Calculations on MgZn2O3 [Cmc21] (ordering with Cmc21 symmetry, 56% of pairs unlike) with DFT (PBE) yield a formation enthalpy of -1.9 eV/atom. Calculations on TaNiAl2 [I-4m2] with DFT (PBEsol) yield a formation enthalpy of -0.2 eV/atom. With DFT (r2SCAN), we obtain for YAl3O6 [R3] (+0.8% uniaxial strain along [0001]) a mean lateral strain ε_lat of -0.139 %. Calculations on an ultrathin sheet of WMoTe4 with DFT (PBE) yield an EA of 3.7 eV. With DFT (PBE), we obtain for Ti3Mo3Co7 [R3m] (+0.75% biaxial strain in the (11-20) plane) a D(E) averaged from about 0.4 eV below to about 0.4 eV above EF of 1.216 states/eV per atom. With DFT (r2SCAN), we obtain for C15 HfZn2 [Fd-3m] a bulk elastic modulus of 121 GPa. Calculations on BaHg [Pm-3m] (on the lattice of SrHg) with PBE+D3 yield a D(E) averaged from about 0.2 eV below to about 0.2 eV above EF of 0.631 states/eV per atom and a Fermi velocity averaged over the Fermi surface of 7.433 10⁵ m/s. Calculations on YSc4Al2N7 [I4mm] with MS2 (remark: doubtful: it includes the strain energy of another functional's geometry) yield a formation enthalpy of -1.6 eV/atom. With DFT (PBE), we obtain for NbWO4 [Pmn21] (+1.2% biaxial strain in the (001) plane) a longest O bond length in the first coordination shell of 2.094 angstrom and a strain along the (001) plane normal of -1.437 %. Calculations on Cd2SeTe [P3m1] ((11-20)-plane biaxial strain: -0.5%) with HSE06@PBE yield a calculated bandgap energy of 1.0 eV. Calculations on CoZnTe2 [P-3m1] (+0.75% uniaxial strain along [11-20]) with DFT (PBEsol) yield a D(E) averaged from about 0.2 eV below to about 0.2 eV above EF of 0.694 states/eV per atom, a Fermi velocity averaged over the Fermi surface of 4.395 10⁵ m/s, a strain energy per atom of 0.170 meV atom⁻¹ and a uniaxial stress (+ tensile, − compressive) of 0.553 GPa. Calculations on Fe4Co3Pd [Im-3m] (+1.5% uniaxial deformation along [111]) with DFT-LDA yield a net magnetization of 2.0 μB/atom. Calculations on wurtzite AlN [P63mc] (+1% biaxial strain in the (10-10) plane) with revPBE+D3(BJ) yield a cell volume per atom of 10 Å³ per atom. In experiments on unstrained AlN (P63mc), the volume is 10.43 Å³/atom (diffraction). Calculations on AgCu2Sn [F-43m] with SevenNet-0 (machine-learned potential) yield a cell volume per atom of 16 Å³ per atom. Calculations on VMoN2 [P-3m1] (+3% biaxial strain in the (0001) plane) with DFT (PBEsol) yield a wavenumber of the lowest-lying optical phonon at the Brillouin zone centre (negative if imaginary) of 219.4 cm-1. With DFT (PBEsol), we obtain for In2BP2As [Imm2] (remark: doubtful: the gap is so narrow that the bands may be inverted) an average electron effective mass of 0.28 m_0. Calculations on simple cubic Si with DFT-LDA yield a D(E) averaged from about 0.2 eV below to about 0.2 eV above EF of 0.433 states/eV per atom. With DFT (r2SCAN), we obtain for TaNb2W4Al [P4/mmm] (biaxially strained by +3.6% in the (110) plane, cell otherwise fixed) a D(E) averaged from about 0.2 eV below to about 0.2 eV above EF of 0.847 states/eV per atom, a strain energy per atom of 62.51 meV atom⁻¹ and a direction-averaged in-plane stress σip (positive for tension) of 15.53 GPa. With DFT (PBEsol), we obtain for Cd8S3Te5 [P3m1] (-1% uniaxial deformation along [0001]) a mean lateral strain ε_lat of 0.325 %. Calculations on GaB3As4 [Pmm2] with SevenNet-0 (machine-learned potential) yield a Debye temperature ΘD from the average sound velocity of 381.5 K. Calculations on a sheet of MoSeTe (+3% uniaxial strain along a shortest lattice vector) with DFT (PBE) yield a strain energy per atom of 7.532 meV atom⁻¹ and a σ2D (uniaxial, tensile positive) of 2.359 N/m. With DFT (PBEsol), we obtain for Ge3N4 [P31c] ((10-10)-plane biaxial strain: -2%) a lattice parameter c of 5.832 angstrom, a density of 5.345 g/cc, a ⟨dNN⟩ of 1.820 angstrom, a minimum distance from N to its nearest neighbors of 1.809 angstrom, a longest N bond length in the first coordination shell of 1.848 angstrom and a strain along the (10-10) plane normal of 1.516 %. In the lab, unstrained Ge3N4 (α, P31c) shows a = 8.196, c = 5.93 Å and a density of 5.25 g/cm³. Calculations on c-BN with DFT-LDA yield a ΔE relative to P63/mmc of -64.61 meV atom⁻¹. With DFT (PBEsol), we obtain for GeTiO4 [P21] a cell volume per atom of 19 Å³ per atom. With DFT-LDA, we obtain for RhPd [P4/mmm] (-2.4% uniaxial deformation along [110]) a D(E) averaged from about 0.2 eV below to about 0.2 eV above EF of 1.791 states/eV per atom and a Fermi velocity averaged over the Fermi surface of 3.514 10⁵ m/s. With rVV10, we obtain for BiPbAsI2 [P-6m2] a density of 5.468 g/cc, a ⟨dNN⟩ of 3.122 angstrom, a length of lattice vector a of 4.731 angstrom, a lattice parameter c of 11.67 angstrom and a Bi-site bond length averaged over the 3 nearest neighbours of 2.731 angstrom. With SevenNet-l3i5 (machine-learned potential), we obtain for CuAl2Se4 [Fd-3m] a formation enthalpy of -0.6 eV/atom. With DFT (PBEsol), we obtain for LuRu2Si2 [I4/mmm] (in the LaRu2Si2 lattice) (remark: without LO-TO splitting) a highest optical phonon frequency at Γ of 366 cm-1. With DFT (r2SCAN), we obtain for PbSi5Ge6 [P3m1] a D(E) averaged from about 0.4 eV below to about 0.4 eV above EF of 0.117 states/eV per atom. Calculations on Ba2TiSnO6 [P4/mmm] ((110)-plane biaxial strain: -2%) with DFT (PBE) yield a cell volume per atom of 14 Å³ per atom. With DFT (PBE), we obtain for CdZn5O6 [P3m1] a calculated bandgap energy of 0.2 eV. Calculations on Sn2S3Se [P3m1] with HSE06@PBE yield a calculated min. direct gap of 1.735 eV.